Hf₃GeO₈ [Cmmm, orthorhombic] (at a pressure of 6 GPa) was studied in PET-OMat-S (machine-learned potential), where its volume per atom equals 10 Å³ per atom. Within MACE-MPA-0 (machine-learned potential), BiGaO₃ [C2/m, monoclinic] (remark: without LO-TO splitting) is found to have a top zone-centre optical mode of 618 cm^-1. Within rSCAN, Ca₂AlBiO₆ [Fm3̄m, cubic] is found to have a computed minimum vertical band gap of 1.217 eV. Pb₂SbNbO₆ [Amm2, orthorhombic] (under biaxial strain of +2% in the (010) plane) was studied in PBE, where its computed minimum vertical band gap equals 1.943 eV. NaLaZr₂O₆ [Cmmm, orthorhombic] was studied in PBEsol+U (remark: doubtful), where its directionally averaged hole effective mass (harmonic mean) equals 1.562 m_0. Ge4WPbO8 [P2/m] (on the lattice of Ge4WSnO8) was studied in PBE, where its computed VBM–CBM gap equals 0.0 eV. Within PBEsol, Ge₆STe₅ [P1, triclinic] is found to have a directionally averaged hole effective mass (harmonic mean) of 0.162 m_0. Within MACE-MPA-0 (machine-learned potential), TiTaCu₂ [Fm3̄m, cubic] is found to have an elastic stiffness c11 of 127.9 GPa, an elastic stiffness c12 of 151.3 GPa and an elastic stiffness c44 of 82.41 GPa. Within vdW-DF2, TaNbCN [P6̄, hexagonal] (remark: doubtful: it includes the strain energy of another functional's geometry) is found to have a ΔEf of -0.8 eV per atom. Within PBEsol, BST 50/50 [Pmm2, orthorhombic] (uniaxial strain ∥ [100]: +2.25%, transverse dimensions constant) is found to have a computed minimum vertical band gap of 2.076 eV. When BaSrTi2O6 (alloy, Pm-3m) is measured, the smallest direct gap is 3.96 eV (film, optical transmittance). Within SevenNet-0 (machine-learned potential), L12 ScPt₃ [Pm3̄m, cubic] is found to have a polycrystalline longitudinal sound velocity of 3.768 km/s, a transverse acoustic velocity vT in polycrystalline form of 1.608 km/s and a ΘD (elastic) of 214.3 K. IrCo₃ [Pmm2, orthorhombic] was studied in PBEsol, where its volume per atom equals 11 Å³ per atom. Within SevenNet-0 (machine-learned potential), InGa3As2Sb2 [Pm] is found to have an isotropic shear modulus μ (Hill approximation) of 17.02 GPa, a Hill-averaged Young's modulus of 45.01 GPa, a Poisson's ratio (Hill) of 0.322, an estimated Vickers hardness (empirical correlation) of 2.570 GPa, a polycrystalline longitudinal sound velocity of 3.513 km/s and a transverse acoustic velocity vT in polycrystalline form of 1.799 km/s. Within revPBE, Sc₆NiTe₂ [P6̄2m, hexagonal] (ε_[112̄0] = -2.4%, uniaxial) is found to have a DOS near EF (about ±0.2 eV) of 1.149 states/eV per atom. Within PBE, MgZn3O4 [Amm2] is found to have a minimum optical phonon frequency ω_min at the Γ point (imaginary modes negative) of 63.34 cm^-1. Al₃Pt₂ [P3̄m1, trigonal] was studied in PBE, where its DOS near EF (about ±0.2 eV) equals 0.176 states/eV per atom. KZnP [P6₃/mmc, hexagonal] (under biaxial strain of -1% in the (0001) plane) was studied in PBE, where its volume per atom equals 24 Å³ per atom. Experiment gives unstrained KZnP (P63/mmc) a volume of 24.48 Å³/atom (diffraction). Within PBEsol, Mg₂Zn₂S₃Se [P3m1, trigonal] (under biaxial strain of +1.6% in the (0001) plane) is found to have a static dielectric constant κ of 8. Within PET-OMat-S (machine-learned potential), GeSe2 [I-42d] (+4.5% uniaxial strain along [001]) is found to have a minimum optical phonon frequency ω_min at the Γ point (imaginary modes negative) of 46.31 cm^-1. Mg₃Ir [P6₃/mmc, hexagonal] was studied in PBE, where its ΔEf equals -0.3 eV per atom. GaIn2AsSb2 [P3m1] was studied in PET-OMat-S (machine-learned potential), where its elastic stiffness c44 equals 19.28 GPa, its Poisson's ratio (Hill) equals 0.281, its estimated Vickers hardness (empirical correlation) equals 3.172 GPa, its polycrystalline longitudinal sound velocity equals 3.594 km/s, its transverse acoustic velocity vT in polycrystalline form equals 1.985 km/s and its ΘD (elastic) equals 207.3 K. Within PBE, ZrHfO₄ [P4̄m2, tetragonal] (remark: doubtful: it includes the strain energy of another functional's geometry) is found to have a ΔEf of -3.4 eV per atom. Within HSE03, an atomically thin sheet of VSeTe (remark: doubtful: this k-mesh is coarse for a metal) is found to have a work function φ of 5.0 eV. Within PBE, Ba₂SrTi₃O₉ [Pm, monoclinic] (under biaxial strain of +1.6% in the (001) plane) is found to have a computed VBM–CBM gap of 2.0 eV. Within optB88-vdW, Mn₂Sb₂O₅ [P3̄m1, trigonal] (at a pressure of 3 GPa) (remark: doubtful: the average over energy may be far from the value at the Fermi level itself, and can even change the other way) is found to have a DOS near EF (about ±0.2 eV) of 0.112 states/eV per atom and a spin polarisation of the electronic states near the Fermi level of 68.24 %. GeSSe [C2, monoclinic] (C2 configuration) was studied in PBEsol, where its mass density equals 4.036 g/cm³, its average nearest-neighbor distance equals 2.290 Å, its a equals 8.094 Å, its cell length b equals 9.245 Å, its c lattice constant equals 8.079 Å and its β (conventional cell) equals 90.05 °. As measured, GeSSe (α) has a density of 4 g/cm³. Sc₅In₂N₇ [I4/mmm, tetragonal] (under biaxial strain of -1.5% in the (001) plane) was studied in PBEsol, where its E_strained − E_unstrained equals 7.421 meV per atom and its average in-plane stress (tensile positive) equals -6.851 GPa. InAlO₃ [Cc, monoclinic] was studied in WC, where its computed VBM–CBM gap equals 2.2 eV. Within SCAN, SnSi₁₃ [R3, rhombohedral] is found to have a computed VBM–CBM gap of 0.8 eV. Within rev-vdW-DF2, an atomically thin sheet of NaSbSeTe (-1.2% uniaxial strain along the shortest lattice vector) is found to have an EA of 4.5 eV. zirconium(III) nitride [Fm3̄m, cubic] (same cell size and shape as TiN) was studied in optB88-vdW, where its DOS near EF (about ±0.2 eV) equals 0.258 states/eV per atom and its average band velocity magnitude at EF equals 12.23 10⁵ m/s. MgZnSe₂ [P4̄m2, tetragonal] was studied in HSE06@PBE, where its computed minimum vertical band gap equals 2.652 eV.